Calculated properties

formula	symmetry	case	method	result	lab value
LaSc<sub>2</sub>O<sub>4</sub>	No. 63	-	r2SCAN+rVV10	net magnetization 0.00 μ_B/atom	-
Bi<sub>3</sub>SbTe<sub>6</sub>	No. 11	-	hybrid DFT (HSE06)	computed minimum direct band gap 0.98 eV; computed band gap with SOC 0.54 eV; D<sub>calc</sub> 6.89 g/cm³; E<sub>hull</sub> (compound itself excluded from the hull) 32 meV/atom	-
Cr<sub>2</sub>Ni	No. 136	-	DFT (r2SCAN)	D<sub>calc</sub> 7.31 g/cm³; E<sub>hull</sub> (compound itself excluded from the hull) 111 meV/atom; crystal binding energy relative to isolated atoms 3.76 eV per atom; total density of states (TDOS) at E<sub>F</sub> 0.80 per eV per atom	-
SrAlGe	No. 187	-	r2SCAN+rVV10	mean atomic volume 25.2 Å^3/atom	-
YZr<sub>2</sub>N<sub>3</sub>	No. 139	-	DFT (r2SCAN)	meta-GGA (r2SCAN) adsorption energy for *H -0.37 eV	-
Mn<sub>5</sub>GeB<sub>2</sub>	No. 140	(001) face	DFT (r2SCAN)	meta-GGA (r2SCAN) adsorption energy for *O -1.079 eV	-
Nb4SiTe4	Pbam	(210) surface	RPBE	RPBE-calculated hydrogen adsorption energy ΔE_H* 0.85 eV; RPBE-calculated nitrogen adsorption energy ΔE_N* 1.49 eV; RPBE adsorption energy of H relative to that of N -0.64 eV	-
BiAsSe<sub>3</sub>	No. 160	(01-18) face	r2SCAN+rVV10	surface energy per unit area 0.32 J/m^2	-
YZr<sub>4</sub>N	No. 15	-	DFT (r2SCAN)	mean atomic volume 21.4 Å^3/atom	-
Ba3B2N4	P212121	-	hybrid DFT (HSE06)	mean atomic volume 19.3 Å^3/atom	volume = 19.25 Å³/atom (diffraction)
Ni3RhGe4	Pm	-	DFT (r2SCAN)	D<sub>calc</sub> 8.57 g/cm³; E<sub>hull</sub> (compound itself excluded from the hull) -1 meV/atom; crystal binding energy relative to isolated atoms 4.70 eV per atom; total density of states (TDOS) at E<sub>F</sub> 0.27 per eV per atom	-
thortveitite-type Cd2As2O7	C2/m	(001) surface	DFT (r2SCAN)	surface energy per unit area 0.57 J/m^2	-
thortveitite-type In<sub>2</sub>Si<sub>2</sub>O<sub>7</sub>	-	-	r2SCAN+rVV10	elongation of the Wulff polyhedron 1.08; degree of flatness of the equilibrium particle shape 1.23; surface area fraction of the dominant form on the equilibrium crystal shape 47 %; weighted surface energy γ̄ (Wulff shape) 1.37 J/m^2; formation energy of a 5-nanometer particle -2.428 eV per atom; sphericity (Wulff construction) 0.916	-
LaNi<sub>2</sub>Rh<sub>3</sub>	No. 65	-	DFT (r2SCAN)	mean atomic volume 16.0 Å^3/atom	-
NaNd(SO<sub>4</sub>)<sub>2</sub>	No. 2	(001) face	DFT (r2SCAN)	energy change upon H<sub>2</sub>O adsorption on a metal or metalloid ion -0.96 eV; energy change upon NH<sub>3</sub> adsorption on a metal or metalloid ion -1.13 eV; relative energy of adsorption ΔE<sub>ad</sub>(H<sub>2</sub>O) − ΔE<sub>ad</sub>(NH<sub>3</sub>) at a surface metal or metalloid ion 0.17 eV	-
Sc<sub>2</sub>MoO<sub>6</sub>	No. 136	-	hybrid DFT (HSE06)	net magnetization 0.00 μ_B/atom	-